At the DFT (r2SCAN) level, Mn3In [No. 139] shows a volume per atom of 16.7 Å³ per atom. According to DFT (r2SCAN), brannerite-type UTi2O6 has a volume per atom of 12.5 Å³ per atom. Measurements on UTi2O6 (C2/m) find a volume of 12.45 Å³/atom (diffraction).